Simulation summary

According to DFT-PBEsol, Ta2Ag9Ni (space group P4/mmm, #123) (remark: doubtful) has a magnetic moment per atom of 0.24 μ_B/atom.

At the DFT-r2SCAN level, CoNiAl12 (space group P-1, #2) (+2.4% uniaxial strain along [001]) shows a maximum first-shell Al–neighbour separation r_max of 3.029 Å.

According to MACE-MPA-0 (machine-learned potential), CaY3Al8 (space group R3m, #160) has a wavenumber of the lowest-lying optical phonon at the Brillouin zone centre (negative if imaginary) of 95.84 cm-1.

According to EAM (force field), Co4Pd5 (space group I4/mmm, #139) has a cell volume per atom of 13.3 Å³/atom.

At the DFT-PBEsol level, KFeSe3 (space group R-3m, #166) shows a formation energy from the elements of -0.49 eV atom⁻¹.

At the DFT-r2SCAN level, WCo3 (space group R-3m, #166) shows a cell volume per atom of 11.4 Å³/atom. Experiment gives WCo3 (P63/mmc) a volume of 11.69 Å³/atom (diffraction).

At the rVV10 level, VMoSe4 (space group Cm, #8) shows a formation energy from the elements of -0.59 eV atom⁻¹.

At the PET-OMat-S (machine-learned potential) level, Ga4P3Bi (space group I-42m, #121) shows a formation energy from the elements of -0.24 eV atom⁻¹.

According to PET-MAD-S 1.6 (machine-learned potential), ZrMoSn2S8 (space group C2/m) (+2.4% uniaxial strain along [100]) has an energy relative to the unstrained structure of 3.043 meV/atom and an applied uniaxial stress (σ > 0 for tension) of 1.760 GPa.

According to PET-OMat-S (machine-learned potential), Hf2Rh4NiPd (space group Cmmm) (remark: without LO-TO splitting) has a highest optical phonon frequency at Γ of 217 cm-1.

According to rVV10, MnPt2PdCo2 (space group P4mm, #99) has a cell volume per atom of 13.9 Å³/atom.

At the DFT-HSE06 level, Mo16AgAu (space group C2/m, #12) (+1.6% uniaxial strain along [100], other dimensions held) shows a calculated band-gap energy of 0.00 eV.

According to DFT-HSE06, CaCuO2 (space group P4/mmm) (+3.6% shear strain between [001] and [100]) has a calculated band-gap energy of 0.00 eV. Experiment gives unstrained CaCuO2 (P4/mmm) a band gap of 1.5 eV.

According to DFT-PBEsol, Sc3Li4 (space group I4/mmm, #139) has a density of states within about 0.2 eV of the Fermi energy of 1.145 states/eV per atom, a G_VRH of 17.89 GPa, an E_VRH of 44.63 GPa, a C11 of 49.79 GPa, a C12 of 22.39 GPa and a C13 of 21.33 GPa.

At the DFT-HSE06 level, Nb3B2 (space group P4/mbm) shows a calculated band-gap energy of 0.00 eV. In experiments on it, the band gap is 0 eV (metallic, no gap).

According to PET-OMat-S (machine-learned potential), YMn2SnSi (space group I4mm, #107) has a cell volume per atom of 18.1 Å³/atom.

At the rSCAN level, Y2O2Te (space group I4/mmm) shows a calculated band-gap energy of 1.38 eV.

According to LAK, HfSnSi2O8 (space group I-4m2) has a calculated lowest direct bandgap of 3.850 eV.

At the DFT-PBEsol level, CdSiO3 (cadmium metasilicate) (space group R-3, #148) (on the lattice of ZnSiO3) shows a G_VRH of 90.97 GPa, an E_VRH of 249.8 GPa, a C11 of 562.4 GPa, a C12 of 295.8 GPa and a C13 of 251.7 GPa.

At the rVV10 level, C5H4N2O3Se2 (space group P-1, #2) shows a cell volume per atom of 11.7 Å³/atom.

At the DFT-r2SCAN level, stannite-type Cu2CdSnTe4 shows a calculated band-gap energy of 0.16 eV.

At the DFT-HSE06 level, Al2AsSb (space group Aem2) (on the lattice of Ga2AsSb) shows a calculated band-gap energy of 1.63 eV.

At the DFT-r2SCAN level, 21H-silicon carbide (space group P3m1, #156) (remark: without LO-TO splitting) shows a highest optical phonon frequency at Γ of 973 cm-1. Measurements on SiC (3-layer polytype, F-43m) find a highest zone-centre phonon of 795 cm⁻¹ (Raman).

At the DFT-PBEsol level, Ni8GaGe2 (space group Immm, #71) (remark: without LO-TO splitting) shows a highest optical phonon frequency at Γ of 299 cm-1.